Calculated properties

When TlTbTe<sub>2</sub> [R-3m] is calculated with HSE06 (remark: 4f levels left out), the calculated energy gap is 0.96 eV.

We ran r2SCAN on zinc-blende InN and found that its V/N is 15.6 Å³ per atom. Experiment gives InN (P63mc) a volume of 15.39 Å³/atom (diffraction).

When rutile-type ZrO2 [P42/mnm] is calculated with HSE06, the calculated minimum direct band gap is 5.28 eV, the calculated energy gap including spin-orbit interaction is 5.24 eV, the calculated density is 5.35 g/cm³ and the formation energy with respect to competing phases is 51 meV atom⁻¹. Measurements on ZrO2 (monoclinic, P21/c) find a smallest direct gap of 5.3 eV (electron energy loss spectroscopy). Measurements on ZrO2 (phase not stated) find a band gap of 5.8 eV (gate oxide). Measurements on ZrO2 (α, monoclinic, P21/c) find a density of 5.68 g/cm³ (293 K).

When LiMoOCl2F3 [C2/m] is calculated with the Bethe-Salpeter equation (on r²SCAN's bands), the S<sub>1</sub> exciton binding energy (BSE) is 2.046 eV, the splitting between the lowest singlet and the lowest bright exciton is 308 meV, the energy of the first non-dark singlet exciton relative to the lowest singlet is 0.000 meV, the total oscillator strength of the first bright excitonic transition is 0.43 per nm³, the lowest bright exciton oscillator strength for optimally polarised light is 1.3 per nm³ and the E(S<sub>1</sub>) − E(T<sub>1</sub>) is 491.6 meV.